First-principles data

| Formula | Symmetry | Case | Theory | Remark | Calculated lowest direct band-gap energy E$_{dir}$ [eV] | lab value |
|---|---|---|---|---|---|---|
| w-BN | - | - | HSE | - | 9.967 | BN (hexagonal (layered), P63/mmc): smallest direct gap = 6.42 eV (film, 300 K, photocurrent excitation spectroscopy) |
| 2H-CuAlO2 | P63/mmc | -4.5% uniaxial strain along [0001], other dimensions held | HSE | - | 3.949 | - |
| cubic SrHF | F-43m | using the BaHF cell parameters | PW91 | - | 4.589 | - |
| antifluorite Li$_2$Te | Fm-3m | P = 2 GPa | HSE06@PBE | - | 4.322 | - |
| orthorhombic SnSi$_3$O$_8$ | Immm | +3% (010) biaxial strain, out-of-plane dimension fixed | r2SCAN+D3(BJ)-ATM | - | 3.710 | - |
| trigonal Zn$_2$CdMgO$_4$ | P3m1 | - | GW (G₀W₀@PBEsol) | - | 1.262 | - |
| Y2CaSe4 | Fd-3m | - | HSE | - | 3.112 | - |
| WMoSi4 | P2 | +1.5% uniaxial strain along [100] | r²SCAN | doubtful: the gap is so narrow that the bands may be crossed or inverted | 0.603 | - |
| HfSnSi2O8 | I-4m2 | +1.5% shear strain between [100] and [001] | HSE06@PBE | - | 4.402 | - |
| monoclinic SrCsCl$_3$ | Cm | [100] axis strained uniaxially by +1.5% | GW (G₀W₀@PBE) | - | 7.750 | - |
| α-cristobalite SiO2 | P41212 | at 1.5 GPa | GGA-PBEsol | - | 5.649 | SiO2 (P42/mnm) at ambient pressure: optical gap = 8.75 eV (single crystal, 290 K, optical absorption threshold) |
| rhombohedral TiBaO$_3$ | R3m | +4.5% shear deformation between [0001] and [11-20] | GGA-PBE | - | 2.869 | unstrained TiBaO3 (P4mm): smallest direct gap = 3.05 eV (298 K, optical absorption) |
| LaNaTa2O7 | I-4m2 | - | HSE | - | 4.119 | - |
| monoclinic GeSiS$_2$Se$_2$ | C2 | [001] axis strained uniaxially by -0.5% | HSE06@PBE | - | 2.618 | - |
| trigonal ZnBeO$_2$ | P3m1 | biaxially strained by +0.75% in the (0001) plane | PBE0@PBE | - | 4.724 | - |
| Mg2TiSnO6 | R3 | on the lattice of Mg2SnSiO6 | GGA-PBE | - | 3.336 | - |
| tetragonal In$_2$PAs | P-4m2 | - | HSE | - | 0.726 | - |
| PtSTe | F-43m | - | HSE06@PBE | - | 1.279 | - |
| orthorhombic CdYCsSe$_3$ | Cmcm | +2% (010) biaxial strain, out-of-plane dimension fixed | GGA-PBE | - | 2.069 | CdYCsSe3 (Cmcm): optical gap = 2.54 eV (for light along the 11.1 Å axis, at an unstated temperature, by optical absorption, on a single crystal) |
| AlGaIn6N8 | P3m1, no. 156 | (0001) biaxial strain, ε = +3% | HSE06@PBE | - | 1.237 | - |
| GaP | - | sheet, using the GaAs cell parameters | DFT-LDA | - | 1.327 | - |
| orthorhombic Ti$_2$HfSiO$_8$ | Pmmm | P = 5 GPa | LAK | - | 1.788 | - |
| monoclinic Zr$_2$Al$_2$O$_7$ | C2/m | - | mBJ | - | 4.790 | - |
| cubic Ga$_6$InAlSb$_8$ | F-43m | P = 1.5 GPa | r²SCAN | - | 0.510 | - |
| MgZn2O3 | Imm2 | - | GGA-PBEsol | - | 1.350 | MgZn2O3 (alloy, P63mc): band gap = 3.99 eV (film, optical transmission) |
| trigonal Ti$_3$Sr$_2$BaO$_9$ | P-3m1 | biaxially strained by +0.75% in the (0001) plane | HSE | - | 3.413 | - |
| trigonal HgCdTe$_2$ | P3m1 | - | HSE | - | 0.398 | - |
| rhombohedral FeBiO$_3$ | - | P = 1.5 GPa | GGA-PBE | - | 1.065 | - |
| cubic ZrSiO$_4$ | F-43m | - | HSE | - | 6.419 | - |
| rhombohedral HgCd$_4$Se$_5$ | R3m | - | GGA-PBEsol | doubtful: the gap is so narrow that the bands may be crossed or inverted | 0.018 | - |
| orthorhombic LiScSTe | Pmm2 | - | r2SCANh | - | 0.897 | - |
| tetragonal InLiO$_2$ | P4$_1$2$_1$2 | - | optB88-vdW | - | 1.800 | - |